At the rSCAN level, NbP (niobium phosphide) (I41md) (remark: without LO-TO splitting) shows a highest zone-center phonon frequency of 390 cm-1. As measured, it has a highest zone-centre phonon of 391 cm⁻¹ (single crystal, Raman at room temperature). At the PET-MAD-S 1.6 (machine-learned potential) level, the Li-Ag-Pb compound LiAg2Pb (Fm-3m) (remark: without LO-TO splitting) shows a highest zone-center phonon frequency of 227 cm-1. According to rigid-ion Morse (force field), fluorite titania (Fm-3m) (remark: without LO-TO splitting) has a highest zone-center phonon frequency of 678 cm-1. In experiments on TiO2 (rutile, P42/mnm), the highest zone-centre phonon is 826 cm⁻¹ (B2g, highest Raman-active mode). According to MACE-MPA-0 (machine-learned potential), Au2Ga2SbBi3 (Pm) (remark: without LO-TO splitting) has a highest zone-center phonon frequency of 134 cm-1. At the DFT-r2SCAN level, ordered Mo0.25W0.75 (Fm-3m) (remark: without LO-TO splitting) shows a highest zone-center phonon frequency of 223 cm-1. According to DFT-PBE, B3PAsSb (P3m1) (remark: without LO-TO splitting) has a highest zone-center phonon frequency of 760 cm-1. According to PET-OMAD-S (machine-learned potential), GaBSb2 (R3m) (remark: without LO-TO splitting) has a highest zone-center phonon frequency of 544 cm-1. According to PET-OMat-S (machine-learned potential), ThZn2 (P6/mmm) (remark: without LO-TO splitting) has a highest zone-center phonon frequency of 183 cm-1. According to SevenNet-0 (machine-learned potential), In2GaAl3N6 (indium gallium aluminum nitride) (Cm) (remark: without LO-TO splitting) has a highest zone-center phonon frequency of 696 cm-1. According to DFT-r2SCAN, InGa2Sb3 (indium gallium antimonide) (I-4m2) (+2.4% biaxial strain in the (100) plane, other dimensions held) (remark: without LO-TO splitting) has a highest zone-center phonon frequency of 204 cm-1. According to MACE-MPA-0 (machine-learned potential), the Mn-Fe compound MnFe3 (Pm-3m) (remark: without LO-TO splitting) has a highest zone-center phonon frequency of 162 cm-1. According to DFT-PBE, ordered Si0.5Ge0.5 (R-3m) (+1% uniaxial strain along [11-20]) (remark: without LO-TO splitting) has a highest zone-center phonon frequency of 464 cm-1. In experiments on Si0.5Ge0.5 (diamond-type random alloy, Fd-3m), the highest zone-centre phonon is 490 cm⁻¹ (film, 300 K, Raman scattering). At the PET-OMat-S (machine-learned potential) level, HfSi3C2Ge2 (R3m) (remark: without LO-TO splitting) shows a highest zone-center phonon frequency of 779 cm-1. At the DFT-PBE level, LiSb2 (lithium antimonide) (Pa-3) (remark: without LO-TO splitting) shows a highest zone-center phonon frequency of 392 cm-1. At the DFT-PBE level, Sr2TiSnO6 (strontium titanium tin oxide) (Fm-3m) (remark: without LO-TO splitting) shows a highest zone-center phonon frequency of 789 cm-1. At the DFT-PBE level, ordered MgSe0.4Te0.6 (C2/m) (+2.25% shear strain between [100] and [010]) (remark: without LO-TO splitting) shows a highest zone-center phonon frequency of 221 cm-1.